DFT results

formula  symmetry  system  theory  remark  result  expt.
TiNb2AlC2  P63/mmc  on the lattice of TiMo2AlC2  DFT-PBEsol  -  mean density of states in a window of roughly ±0.4 eV centred on E_F 0.261 states/eV per atom; isotropic shear modulus μ (Hill approximation) 170.2 GPa; modulus of elasticity (Hill average) 424.2 GPa; elastic modulus C11 498.6 GPa; elastic modulus C12 169.5 GPa; elastic modulus C13 180.5 GPa  -
TiSnPt3Se10  P3m1, No. 156  -  rVV10  -  cell volume per atom 23.1 Å³/atom  -
MnTeO3  P2_1/c, No. 14  -  DFT-r2SCAN  not the ground state  maximum atom-resolved spin moment 4.492 μB  -
SrMg5Sn2O  Cm, No. 8  -  DFT-PBEsol  -  cell length a 11.46 Å; lattice parameter b 6.408 Å; lattice parameter c 5.207 Å; density ρ 4.021 g/cm^3; average nearest-neighbor distance 2.414 Å; lattice angle β of the conventional cell 92.16 °  -
Ge3Si2C3  P-6m2  -  DFT (LDA)  -  calculated minimum direct band gap 0.370 eV  -
AgAu2InSb2  P-4m2, No. 115  -  DFT (LDA)  doubtful: it includes the strain energy of another functional's geometry  ΔE_f -0.06 eV/atom  -
C2H8NO2P  P2_1/c, No. 14  -  PBEsol+D3(BJ)  doubtful: it includes the strain energy of another functional's geometry  ΔE_f -0.69 eV/atom  -
TaNbMo14  Cmmm  -  DFT-r2SCAN  -  mean density of states in a window of roughly ±0.4 eV centred on E_F 0.530 states/eV per atom  -
Ti3V3C4  P3m1, No. 156  -  optPBE-vdW  -  ΔE_f -0.58 eV/atom  -
TiPdGe  Pnma, No. 62  -1.5% biaxial strain in the (100) plane  MACE-MPA-0 (machine-learned potential)  -  cell volume per atom 15.5 Å³/atom  unstrained TiPdGe (P-62m): volume = 15.52 Å³/atom (293 K, diffraction)
BeHg3SeTe3  Amm2, No. 38  -  DFT-PBEsol  -  reflectivity at 589 nm 37.65 %; real refractive index (589 nm) 3.422; imaginary part of the refractive index at 589 nm 1.549; real refractive index (193 nm) 1.470; imaginary part of the refractive index at 193 nm 2.174  -
TiSe2  P63mc  -0.8% biaxial strain in the (0001) plane  rev-vdW-DF2  -  calculated band gap 0.00 eV  unstrained TiSe2 (1T, normal state (1x1x1), P-3m1): band gap = 0.07 eV (300 K, earlier equilibrium experiments)
BaPdRhGe2  F222, No. 22  at 0.5 GPa  DFT (LDA)  -  mean density of states in a window of roughly ±0.4 eV centred on E_F 0.578 states/eV per atom  -
B4BiAsSb2  Amm2  +0.8% biaxial strain in the (001) plane  HLE17  -  calculated band gap 0.63 eV  -
Mg3Hg2Se2Te3  Imm2, No. 44  -  MACE-MPA-0 (machine-learned potential)  -  lowest Γ-point phonon frequency excluding acoustic modes (imaginary reported as negative) 19.31 1/cm  -
BaAg2HfSe4  I222  -  DFT-r2SCAN  -  electron effective mass m* 0.63 m_e  -